Calculated properties

PET-OMAD-S (machine-learned potential) run on Pb3TiZr2O9 in Cmmm finished: V/N = 13.6 Å³ per atom
GFN1-xTB (tight binding) run on SnSi7 in R3 finished: V/N = 20.5 Å³ per atom
EAM (force field) run on Pd2Au in Cmcm, pressurized to 8 GPa finished: V/N = 14.8 Å³ per atom
DFT-PBEsol run on Ti5MoN6 in C2/m, -2.4% uniaxial strain along [001] finished: V/N = 9.3 Å³ per atom
DFT-r2SCAN run on TaMo3N4 in C2/m finished: V/N = 10.2 Å³ per atom
DFT (LDA) run on AlBSb2 in Pmma finished: V/N = 24.8 Å³ per atom
DFT-r2SCAN run on Ca2AuN in Fm-3m, pressurized to 2.5 GPa finished: V/N = 18.3 Å³ per atom [measured: Ca2AuN (Cmcm) at ambient pressure: volume 19.89 Å³/atom (diffraction)]
PBE+D3(BJ) run on WMoSe4 in P-3m1 finished: V/N = 19.8 Å³ per atom